First-principles data

- Ga2Al2BAs5 [R3m]: PET-OMAD-S (machine-learned potential) (remark: without LO-TO splitting) top optical phonon 620 cm⁻¹
- Co6 In2 Sc3 Zn1 [C2/m]: r²SCAN lowest optical phonon at the zone centre (negative if imaginary) 86.88 cm⁻¹
- H6 Pd1 Pt1 [R-3], -0.8% biaxial strain in the (10-10) plane: r2SCAN+SOC density of states within about 0.2 eV of the Fermi level 0.128 states/eV per atom, energy relative to the unstrained cell 0.272 meV/atom, mean in-plane stress, positive in tension -0.607 GPa
- Sb3 Te2 [R-3m]: PET-OMAD-S (machine-learned potential) (remark: doubtful: it relaxed to a cell whose proportions differ from the given one's by over 8%) elastic constant C44 12.06 GPa, Poisson's ratio (Hill average) 0.369, longitudinal speed of sound in a polycrystal 2.980 km/s, transverse speed of sound in a polycrystal 1.359 km/s, elastic Debye temperature 146.3 K
- Hf2 N4 Zr1 [C2/m]: PBEsol transverse speed of sound in a polycrystal 3.673 km/s, elastic Debye temperature 514.9 K
- Al6 As1 P5 [Pmm2]: PBEsol mean electron mass 0.31 electron masses
- In2 O3 [Pbcn], -1.5% biaxial strain in the (010) plane: GLLB-SC calculated smallest direct gap 2.790 eV [observed: unstrained In2 O3 (Ia-3): optical gap 3.7 eV (roughly, the onset of strong absorption, above a weak onset, at an unstated temperature)]
- Ta1 V1 [Cmmm], on the lattice of VMo: HSE06 density of states within about 0.2 eV of the Fermi level 1.226 states/eV per atom, mean Fermi velocity 5.208 10⁵ m/s
- anti-ThCr2Si2-type Gd2BiO2, +2% biaxial strain in the (001) plane, other dimensions held: r²SCAN density of states within about 0.2 eV of the Fermi level 0.133 states/eV per atom, spin polarisation near the Fermi level -3.22 %, largest spin moment on one atom 6.921 μB, energy relative to the unstrained cell 10.08 meV/atom, mean in-plane stress, positive in tension 3.711 GPa
- SiGe7 [P-4m2], at 2 GPa: PET-MAD-S 1.6 (machine-learned potential) volume 21.9 Å³ per atom
- Cr1 Na1 S4 Ti1 [Cm], at 5 GPa: r²SCAN calculated band gap 0.53 eV
- Bi1 O3 Y1 [R-3]: r2SCAN+D3(BJ) lowest optical phonon at the zone centre (negative if imaginary) 110.3 cm⁻¹
- WC-type TaC [P-6m2], +2.25% shear strain between [11-20] and [1-100]: r²SCAN density of states within about 0.2 eV of the Fermi level 0.793 states/eV per atom, mean Fermi velocity 3.785 10⁵ m/s, energy relative to the unstrained cell 3.368 meV/atom, shear stress 4.130 GPa
- Ga3 In3 S3 Se2 Te1 [P31m]: LDA (remark: doubtful: the gap is so narrow that the bands may be inverted) mean electron mass 0.13 electron masses
- Ti3Mo4 [R-3m]: PBEsol density of states within about 0.2 eV of the Fermi level 1.204 states/eV per atom, shear modulus (Hill average) 47.01 GPa, Young's modulus (Hill average) 130.3 GPa, elastic constant C11 247.1 GPa, elastic constant C12 172.0 GPa, elastic constant C13 145.0 GPa
- MoCo4 [I4/m]: PBEsol (remark: without LO-TO splitting) top optical phonon 267 cm⁻¹
- NbNi6Ga [P-6m2]: PBEsol density of states within about 0.2 eV of the Fermi level 0.459 states/eV per atom, shear modulus (Hill average) 83.13 GPa, Young's modulus (Hill average) 221.6 GPa, elastic constant C11 352.7 GPa, elastic constant C12 165.6 GPa, elastic constant C13 139.6 GPa
- Cd3 Cl1 I2 P1 [Pm]: MS-PBEl volume 36.7 Å³ per atom
- ScTiMo4 [F-43m]: PBEsol density of states within about 0.2 eV of the Fermi level 0.768 states/eV per atom, shear modulus (Hill average) 62.25 GPa, Young's modulus (Hill average) 168.3 GPa, elastic constant C11 255.6 GPa, elastic constant C12 156.9 GPa, elastic constant C44 72.69 GPa
- Au1 Ba2 [P-3m1]: PBEsol (remark: without LO-TO splitting) top optical phonon 90 cm⁻¹
- WRu2Cu [Cmcm]: LDA (remark: doubtful: it includes the strain energy of another functional's geometry) energy of formation 0.13 eV per atom
- Ag2 Mn1 [P4/nmm]: OFR2 (remark: not the ground state) density of states within about 0.2 eV of the Fermi level 0.394 states/eV per atom, largest spin moment on one atom 3.458 μB
- ordered Sc0.25In0.25Al0.5N [C2/m], at 6 GPa: r²SCAN calculated band gap 2.39 eV
- BaSrPd2Ga2Sn4 [Amm2]: rVV10 density of states within about 0.2 eV of the Fermi level 0.371 states/eV per atom